Within HSE06, the (0 0 1) surface plane of CuPbAsO4 in P-1 (15.0 Å film) is found to have a calculated direct band gap of 2.855 eV.

Within HSE06, the (110) surface of CsInBr3 in Fm-3m (12.1 Å film) is found to have a calculated direct band gap of 1.525 eV.

Within HISS, Pb2CdS2Se in P1 is found to have a calculated direct band gap of 1.863 eV and a hole effective mass m_h* harmonically averaged over directions of 0.444 mₑ.

The (100) surface of stannite CuZn2InS4 in I-42m (13.6 Å film) was studied in HISS, where its calculated direct band gap equals 2.812 eV.

Within HISS+SOC, the (101) surface of Sc2Sb in P4/nmm (7.3 Å film) (remark: doubtful) is found to have a calculated direct band gap of 0.333 eV.

The (1 1 0) surface plane of potassium strontium rhodium hydride (KSrRhH6) in F-43m (8.1 Å film) was studied in HISS, where its calculated direct band gap equals 4.790 eV.

As measured, bulk Li2ZrO3 (C2/c) has a smallest direct gap of 5.5 eV (powder, UV-vis diffuse reflectance). Within vdW-DF-cx, the (0 1 0) surface plane of Li2ZrO3 (lithium zirconate) in Cmmm (9.5 Å film) is found to have a calculated direct band gap of 4.056 eV.

As measured, Cs2SnCl2I2 (I4/mmm) has an optical gap of 2.62 eV (powder, diffuse reflectance). Cs2SnCl2I2 in I4/mmm was studied in HSE06, where its calculated direct band gap equals 2.282 eV.

Within HSE06, the (1 0 0) surface plane of InTaO4 (indium tantalate) in Cmmm (13.5 Å film) is found to have a calculated direct band gap of 2.347 eV.

Within N12-SX, barium strontium magnesium arsenide (BaSrMgAs2) in Cmc21 is found to have a calculated direct band gap of 1.718 eV.

The (11-20) surface plane of indium scandium oxide (InScO3) in R3m (5.1 Å film) was studied in HSE06, where its calculated direct band gap equals 3.543 eV.

The (1 1 0) surface plane of SrSbS2I in P21/m (16.8 Å film) was studied in HSE06 (remark: doubtful: the cells may differ in a second way, such as a distortion that only some of them made, so their differences needn't come from the stated change), where its calculated direct band gap equals 2.788 eV.

Within HSE06, the (11-20) surface of InAlSbAs in P3m1 (8.6 Å film) is found to have a calculated direct band gap of 1.798 eV.

The (0 1 0) surface plane of barium palladium oxide (BaPdO3) in C2/m (11.3 Å film) was studied in HISS, where its calculated direct band gap equals 3.685 eV.

The (010) surface of Y2LuScO6 in P21/c (10.9 Å film) was studied in HSE06, where its calculated direct band gap equals 4.838 eV.

Within PBEsol, the (0 1 0) surface plane of La4N2O3 in C2/m (7.3 Å film) is found to have a calculated direct band gap of 1.514 eV.

Within rMS-RPBEl, MgYCuP2 in P3m1 is found to have a calculated direct band gap of 1.484 eV.

Within HISS+SOC, NaCa3Bi2H in Immm is found to have a calculated direct band gap of 1.673 eV.

Within PBEsol, the (10-10) surface plane of Ga3As2Sb in P31m (18.5 Å film) is found to have a calculated direct band gap of 0.451 eV.

Within TASK, the (0 0 1) surface plane of scandium indium nitride (Sc2InN3) in Cmcm (6.8 Å film) is found to have a calculated direct band gap of 2.384 eV.

A thin (110)-oriented layer of lanthanum platinum arsenide (LaPtAs) (about 7 Å thick (on the ordered crystal's own axes)) was studied in HSE06, where its calculated direct band gap equals 0.495 eV.

A thin (010)-oriented layer of lutetium yttrium oxide (LuYO4) (about 7 Å thick (on the ordered crystal's own axes)) was studied in HSE12, where its calculated direct band gap equals 4.455 eV.

Experimentally, MgZn2O3 (alloy, P63mc) has a band gap of 3.99 eV (film, optical transmission). The (0 1 0) surface plane of magnesium zinc oxide (MgZn2O3) in Cc (14.5 Å film) was studied in HSE06, where its calculated direct band gap equals 3.323 eV.

Within HISS, MgV2O2F8 in C2/m is found to have a calculated direct band gap of 6.413 eV.